Computed values

DFT-r2SCAN run on Pt3Au intermetallic (Pm-3m, No. 221) finished: V/N = 16 Å³/atom
HSE06@PBE run on magnesium cadmium zinc sulfide MgCd3Zn2S6 (P3m1, No. 156), (0001) in-plane biaxial strain of -1% finished: theoretical band gap Eg = 2.4 eV
PET-OMat-S (machine-learned potential) run on RuIrCo (Imm2), -1.6% uniaxial strain along [001] finished: V/N = 13 Å³/atom
DFT-PBEsol run on cadmium zinc mercury telluride Cd4ZnHgTe6 (Pm, No. 6), uniaxial [010] strain of +1.5% finished: mh* (harmonic average over directions) = 0.107 m_e, strain energy per atom = 0.938 meV atom⁻¹, longitudinal stress in uniaxial tension (+) or compression (−) = 0.603 GPa
PET-OMAD-S (machine-learned potential) run on Hf2TiCN2 (P3m1, No. 156) finished: V/N = 11 Å³/atom
r²SCAN+rVV10 run on AsPSeTe2 (R3m, No. 160) finished: theoretical Eg (direct) = 0.640 eV
AM05 run on 2H-CuInO2 (P6_3/mmc, No. 194) finished: me* = 0.50 m_e
DFT-PBE run on HfZrSi2O8 (Pmm2) (remark: doubtful: it includes the strain energy of another functional's geometry) finished: enthalpy of formation = -2.6 eV atom⁻¹
DFT-PBE run on lead calcium titanium oxide PbCaTi2O6 (P4/mmm, No. 123) finished: theoretical band gap Eg = 1.9 eV
PW91 run on wurtzite CuCl (P63mc) finished: V/N = 20 Å³/atom [expt.: volume = 21.25 Å³/atom (diffraction)]
GW (G0W0 from PBE) run on ordered Mg0.5Zn0.5O (P3m1, No. 156), under an applied pressure of 6 GPa finished: theoretical Eg (direct) = 3.756 eV [expt.: Mg0.5Zn0.5O (alloy, P63mc): band gap = 4.5 eV (film)]
DFT-PBEsol run on indium manganese fluoride InMnF3 (R3m, No. 160) finished: theoretical band gap Eg = 1.1 eV
WC run on lanthanum copper vanadium oxide La2CuVO6 (P4/mmm, No. 123) finished: electronic density of states near the Fermi level (within about 0.2 eV) = 0.362 states/eV per atom, spin polarisation in the vicinity of the Fermi level = 54.09 %, maximum local spin moment = 0.606 μ_B
DFT-r2SCAN run on GeSe, sheet, under an in-plane biaxial strain of -1.5% finished: theoretical band gap Eg = 1.1 eV
DFT-PBE run on Co2PtNi2 (R-3m), +0.8% biaxial strain in the (0001) plane finished: theoretical band gap Eg = 0.0 eV
DFT-PBE run on iron boride FeB (Cmcm, No. 63) finished: net magnetization = 0.7 Bohr magnetons per atom [expt.: FeB (FeB type, Pnma): saturation moment per atom = 0.56 μB (bulk magnetic measurements)]
DFT-PBEsol run on lithium beryllium phosphide LiBeP (P4/nmm, No. 129), (001) in-plane biaxial strain of +1% finished: strain energy per atom = 1.325 meV atom⁻¹, mean in-plane normal stress in the tension-positive convention = 1.677 GPa
RPBE run on CdMn2Te3 (P-3m1) finished: electronic density of states near the Fermi level (within about 0.4 eV) = 0.217 states/eV per atom, maximum local spin moment = 4.140 μ_B
DFT-r2SCAN run on La2Pd2ZnSn intermetallic (Pc, No. 7), (100) in-plane biaxial strain of -2.4% finished: V/N = 23 Å³/atom
DFT-r2SCAN run on InAl2As2Bi (P3m1, No. 156) finished: V/N = 27 Å³/atom
PET-OMat-S (machine-learned potential) run on half-Heusler HfCoBi (F-43m) finished: enthalpy of formation = -0.3 eV atom⁻¹
MACE-MPA-0 (machine-learned potential) run on MnP-type NiSi (Pnma, No. 62), (001) in-plane biaxial strain of +0.8% finished: strain energy per atom = 1.191 meV atom⁻¹, mean in-plane normal stress in the tension-positive convention = 1.948 GPa
PET-OMAD-S (machine-learned potential) run on zinc-blende GaN (F-43m), +2.4% uniaxial strain along [001] (remark: without LO-TO splitting) finished: highest Γ-point phonon frequency = 529 1/cm [expt.: unstrained GaN (F-43m): highest zone-centre phonon = 552 cm⁻¹]
HSEsol run on ordered In0.5Ga0.5S, sheet, under an in-plane biaxial strain of -2% finished: theoretical Eg (direct) = 3.200 eV